rhombohedral Ti8C5 (R-3m, no. 166)
functional: SCAN
volume: 12.3 Å³/atom

tetragonal CrTaO4 (I41md, no. 109)
functional: DFT (PBEsol)
volume: 10.8 Å³/atom

orthorhombic ordered W0.5Mo0.5GeSi (Amm2, no. 38)
functional: DFT (PBE)
volume: 14.5 Å³/atom

tetragonal WO3 (P4/nmm, no. 129)
functional: DFT (LDA)
remark: doubtful: it includes the strain energy of another functional's geometry
formation energy: -2.49 eV/atom
experimental value: WO3 (monoclinic, P21/c): formation enthalpy -842.7 kJ/mol, or -2.184 eV/atom (298 K)

orthorhombic Sr3LaTaAl3O12 (Amm2, no. 38), -1.6% uniaxial strain along [100]
functional: DFT (PBEsol)
density of states within about 0.4 eV of the Fermi level: 0.252 states/eV per atom
energy relative to the unstrained cell: 2.551 meV/atom
uniaxial stress, positive in tension: -4.473 GPa

wurtzite AlP (P63mc)
functional: LAK
volume: 20.8 Å³/atom

C15 ZrFe2 (Fd-3m), -1.5% uniaxial strain along [110]
functional: optB88-vdW
magnetic moment: 0.91 μB/atom
experimental value: ZrFe2 (Fd-3m): net moment 1.15 μB/atom (at 4.2 K, from the saturation magnetisation, on a single crystal)

trigonal SrZnSe2 (P3m1, no. 156), at 0.5 GPa
functional: DFT (PBE)
volume: 31.7 Å³/atom

Ca3ZnF8 (Cmmm), -2.4% biaxial strain in the (100) plane
functional: DFT (PBEsol)
volume: 14.1 Å³/atom

trigonal ordered Sn0.2Si0.8C (P3m1, no. 156)
functional: DFT (PBEsol)
volume: 11.4 Å³/atom

ScNi2Si3 (I4/mmm)
functional: DFT (PBE)
volume: 14.3 Å³/atom

rhombohedral ordered K0.5Li0.5Ta0.5Nb0.5O3 (R3, no. 146)
functional: DFT (PBE)
remark: doubtful: it includes the strain energy of another functional's geometry
formation energy: -2.57 eV/atom

hexagonal ordered W0.5Mo0.5S2 (P-6m2, no. 187), +1% biaxial strain in the (0001) plane
functional: PBE+D3(BJ)
volume: 17.6 Å³/atom

rhombohedral ordered Ge1.5Si1.5N4 (R3, no. 146)
functional: DFT (PBEsol)
remark: doubtful: it includes the strain energy of another functional's geometry
formation energy: -0.65 eV/atom

monoclinic Mo3Al8 (C2/m, no. 12), -2% uniaxial strain along [010]
functional: DFT (r2SCAN)
lattice constant a: 9.217 Å
lattice constant b: 3.558 Å
lattice constant c: 10.10 Å
density: 5.143 g/cm³
mean distance to the nearest neighbour: 2.607 Å
shortest distance from Mo to its first shell of neighbours: 2.529 Å
experimental value: unstrained Mo3Al8 (monoclinic, C2/m): density 5.049 g/cm³ (phase stable above 1403 K, X-ray)

monoclinic In4N3F3 (C2, no. 5)
functional: SevenNet-0 (machine-learned potential)
volume: 14.5 Å³/atom